How well do first-principles methods describe TiNI (Pmmn)?

Volume: calculated: DFT (PBE) 23.71 Å³/atom | expt.: 20.68 Å³/atom (diffraction)